{"formula": "TiAu4", "sg": "I4/m, No. 87", "case": "+2% biaxial strain parallel to (001)", "xc": "HSEsol", "V/N [A^3/atom]": 16.5}
{"formula": "AgGaSnSe4", "sg": "Imma, No. 74", "xc": "DFT (PBEsol)", "V/N [A^3/atom]": 23.9}
{"formula": "ordered Hf0.5Zr0.5GeO4", "sg": "C2/m, No. 12", "xc": "MACE-MPA-0 (machine-learned potential)", "V/N [A^3/atom]": 11.4}
{"formula": "ordered Hg0.2Zn0.8S0.6Se0.4", "sg": "I-4m2, No. 119", "xc": "Stillinger-Weber (force field)", "V/N [A^3/atom]": 21.9}
{"formula": "C14H22Cl2Cu2N4O2", "sg": "P-1, No. 2", "case": "under 4 GPa pressure", "xc": "HSE06+D3(BJ)", "V/N [A^3/atom]": 7.9, "measured": "C14H22Cl2Cu2N4O2 (P-1) at ambient pressure: volume 9.98 Å³/atom (293 K, diffraction)"}
{"formula": "HfZr2Ni4Ge2Si2", "sg": "Immm, No. 71", "xc": "SOGGA", "V/N [A^3/atom]": 14.1}
{"formula": "C2H6IBi", "sg": "Pbca, No. 61", "xc": "r2SCAN+D3(BJ)-ATM", "V/N [A^3/atom]": 15.2}
{"formula": "IrCuAl2", "sg": "Cmme, No. 67", "case": "under 3 GPa pressure", "xc": "r2SCAN+SOC", "V/N [A^3/atom]": 13.1}
{"formula": "PtCu2Al4", "sg": "C2/m, No. 12", "xc": "r2SCAN+rVV10", "V/N [A^3/atom]": 13.9}
{"formula": "Zr4SnC2Sb", "sg": "P-6m2, No. 187", "case": "under 6 GPa pressure", "xc": "PET-OMat-S (machine-learned potential)", "V/N [A^3/atom]": 17.4}
{"formula": "Ba3SnO4", "sg": "Pmm2, No. 25", "xc": "DFT (r2SCAN)", "V/N [A^3/atom]": 19.7}
{"formula": "YSc4N5", "sg": "R-3m", "xc": "DFT (r2SCAN)", "V/N [A^3/atom]": 12.1}